Within PW91, PtFeCo₃Ni₃ [P4mm, No. 99] (under -1.5% of biaxial strain in the (001) plane) is found to have a density of states within about 0.4 eV of the Fermi level of 1.131 states/eV per atom, a spin polarisation near the Fermi level of -53.53 % and a largest spin moment on one atom of 2.750 μB.
Within rigid-ion Morse (force field), Sn₄Si₃GeO₁₆ [Immm, No. 71] is found to have a highest zone-centre vibration of the computed cell of 942.8 cm⁻¹ and an energy of mixing from SnGeO4 and SnSiO4 in the Cmmm structure of 4.948 meV/atom.
Within PBEsol+U, HfZrO₄ (hafnium zirconate) [I4̄m2, No. 119] is found to have a mean electron mass of 0.62 m_e.
Measurements on LaCl3 (P63/m) find a formation enthalpy of -1071.1 kJ/mol (298.15 K). hexagonal LaCl3 [P63/m] was studied in PET-OMat-S (machine-learned potential), where its energy of formation equals -2.6 eV/atom.
CsCl-type CsBr [Pm-3m] was studied in AM05, where its volume equals 40 Å³/atom.
The (10-10) surface of PbSi5C6 [P31m] (14.4 Å film) was studied in LDA, where its ionization energy equals 6.1 eV.
The (1 0 1) face of MnSi₂ (manganese disilicide) [I4/mcm, No. 140] (5.4 Å film) was studied in PBE (remark: doubtful), where its surface energy equals 1.7 J/m2.
Within EAM (force field), Ti2CuAl [Cmmm] is found to have a shear modulus (Hill average) of 34.83 GPa, a Young's modulus (Hill average) of 93.77 GPa and a Poisson's ratio (Hill average) of 0.346.
Within optB88-vdW, GaBP₂(112̄0) [P3m1, No. 156] (7.0 Å film) is found to have a theoretical smallest direct gap of 1.249 eV.
Oxygen-site nitrogen (site 4 of 4) in CuGaW₂O₈ [P2, No. 3] (1 in 16) was studied in BLYP, where its net spin moment of the cell equals 1 μB and its largest spin moment on one atom equals 0.373 μB.
When K3Sb (P63/mmc) is measured, the formation enthalpy is -180 kJ/mol, or -0.47 eV/atom (298 K, thermochemical tables). cubic tripotassium antimonide was studied in PW91 (remark: doubtful: it includes the strain energy of another functional's geometry), where its energy of formation equals -0.4 eV/atom.
InAl₂B₃N₆ [Cm, No. 8] was studied in PBE, where its theoretical band gap equals 2.6 eV.
Within PBE, MgFeF₄(1 0 0) [Cmmm, No. 65] (10.0 Å film) (remark: doubtful: it includes the strain energy of another functional's geometry) is found to have a surface energy of 0.5 J/m2.
Neutral interstitial gallium in GaAlN₂ [P3m1, No. 156] (36-atom cell) was studied in LDA (remark: doubtful), where its net spin moment of the cell equals 0.481 μB and its largest spin moment on one atom equals 0.234 μB.
Within MACE-MPA-0 (machine-learned potential), YCo3Ni2 [Cmmm] is found to have an elastic Debye temperature of 389.2 K.
As measured, CdI2 (P63mc) has a band gap of 3.47 eV (an indirect gap, at an unstated temperature, from the absorption edge). Within HSE06@PBE, 4H-cadmium(II) iodide [P6₃mc, No. 186] is found to have a theoretical band gap of 3.0 eV.
Within PBEsol, hafnium-site titanium in C15 HfZn₂ (1 in 8) is found to have a lattice constant a of 7.197 Å, a mean distance from the doped site to its 16 nearest neighbours of 2.997 Å and a change in volume per atom of -1.088 %.
Na2LiGa3S3Se3 [P31m] was studied in PET-OMAD-S (machine-learned potential), where its volume equals 19 Å³/atom.
The (0 0 1) face of SrRuO₃ (monostrontium ruthenate) [Pnma, No. 62] (11.2 Å film) was studied in MACE-MPA-0 (machine-learned potential), where its surface energy equals 1.1 J/m2.
In experiments on bulk SnS (Pnma), the band gap is 1.07 eV. Within HSE06, the (0 1 0) face of SnS (tin(II) sulfide) [Pnma, No. 62] (4.0 Å film) is found to have a theoretical band gap of 1.8 eV.
Within PBE, the (100) surface of ScIn3Te4 [I-42m] (8.3 Å film) is found to have an electron affinity of 4.4 eV.
Neutral antisite phosphorus on the yttrium sublattice (site 3 of 3) in Y₃Sc₂InP₆ [P3m1, No. 156] (48-atom cell, from the pure elements) was studied in r2SCAN, where its defect formation energy equals 5.3 eV.
Within LDA, the (100) surface of Si5C3Ge2 [C2] (7.6 Å film) (remark: doubtful: the cells may differ in a second way, such as a distortion that only some of them made, so their differences needn't come from the stated change) is found to have an ionization energy of 4.5 eV.
Within LDA, Cu3RhCo2Al6 [Cmmm] is found to have a density of states within about 0.4 eV of the Fermi level of 0.463 states/eV per atom.
Within PBEsol, HfZrC₂(112̄0) [P6̄m2, No. 187] (8.3 Å film) is found to have a theoretical band gap of 0.0 eV.
SrCaH₄(1 0 0) [Pmn2₁, No. 31] (5.6 Å film) was studied in PBE0@PBE, where its theoretical band gap equals 4.9 eV.
MnNiAl₂(1 1 0) [P4/mmm, No. 123] (9.9 Å film) was studied in r2SCAN, where its net moment equals 0.8 μB/atom.
Within PBE, Ga₃Al₃NAs₅ [Pmm2, No. 25] is found to have a theoretical widest gap near the Fermi level of 0.500 eV and a theoretical gap between filled and empty levels of 0.500 eV.
In the lab, NaNiO2 (C2/m) shows a volume of 9.98 Å³/atom (diffraction). Within PBEsol, O'3-sodium nickelate is found to have a volume of 10 Å³/atom.
L12 TaCo₃(1 1 1) (8.3 Å film) was studied in PBEsol, where its density of states within about 0.2 eV of the Fermi level equals 1.600 states/eV per atom.
Within LDA, hcp magnesium metal [P6₃/mmc, No. 194] is found to have a density of states within about 0.4 eV of the Fermi level of 0.394 states/eV per atom.
Ca₃Ag₃AsP₂ [P6̄, No. 174] was studied in PET-MAD-S 1.6 (machine-learned potential), where its volume equals 20 Å³/atom.